Cu2Hg2SF6 (Fd-3m): theory against experiment

Volume. Calculations give 14.07 Å³/atom with r²SCAN. Experiment gives 14.06 Å³/atom (diffraction).